formula & symmetry & system & measured & method & remark & result \\
\hline
CrTiNbN3 & P3m1 & - & - & GGA-PBE & doubtful & atomic volume 9.6 Å³ per atom \\
In2NP & P3m1 & - & - & DFT-LDA & - & DOS within ~0.2 eV of EF 0.128 states/eV per atom \\
Ti5Nb2N7 & C2/m & C2/m ordered phase, 33% dissimilar pairs & - & MS2 & - & calculated bandgap 0.00 eV \\
GeS2 & - & 2D form, +1.6% in-plane biaxial strain & - & SCAN & - & E_vac − E_VBM 6.08 eV \\
Pt3Ni2Ge2Si3 & Cmmm & at 16 GPa & - & r²SCAN+rVV10 & - & atomic volume 13.4 Å³ per atom \\
SrBiO2Cl & Cmcm & - & band gap 3.5 eV (powder) & HSE & - & calculated smallest valence-to-conduction band gap at the same k-point 4.671 eV \\
TaMoC2 & P-3m1 & - & - & GGA-PBE & - & ΔHf -0.10 eV atom⁻¹ \\
Sr2HfCrO6 & C2/m & - & - & PBE+U & - & ΔHf -3.21 eV atom⁻¹ \\
cubic perovskite LaAlO3 & - & +0.8% isotropic strain within the (001) plane & - & r²SCAN+rVV10 & - & strain energy per atom 1.497 meV/atom; mean in-plane stress (negative in compression) 3.199 GPa \\
Cd3BiNAs2 & P-6m2 & under an applied pressure of 4.5 GPa & - & GGA-PBE & - & calculated bandgap 0.00 eV \\
YTaO4 & P-4m2 & under an applied pressure of 4.5 GPa & YTaO4 (C2/c) at ambient pressure: band gap 5.0 eV (transmittance) & HSE06@PBE & - & calculated smallest valence-to-conduction band gap at the same k-point 4.809 eV \\
Rb3As5O9 & P31m & - & - & GGA-PBE & - & mass density 3.378 g cm⁻³; mean nearest-neighbour (NN) spacing 1.965 Å; a-axis length 8.576 Å; unit cell dimension c 5.981 Å; ⟨d⟩ from the Rb site to its 7 NNs 3.161 Å \\
w-AlN & - & (0001) in-plane biaxial strain of +3.6%, no out-of-plane cell relaxation & unstrained AlN (P63mc): electronic permittivity 4.6 & r²SCAN & - & lowest q = 0 optical phonon frequency ν_opt (minus sign if imaginary) 255.1 cm⁻¹; average electronic part of the relative permittivity 4.331 \\
Ti6CN5 & P2/m & +1.6% isotropic strain within the (001) plane & - & GGA-PBEsol & - & atomic volume 9.6 Å³ per atom \\
ScSnGeSbSe5 & P3m1 & +2% isotropic strain within the (0001) plane & - & rVV10 & - & (0001) out-of-plane strain -1.686 % \\
Bi2PbSnO6 & Pmm2 & - & - & GGA-PBEsol & - & electron effective mass m* 0.57 m_e \\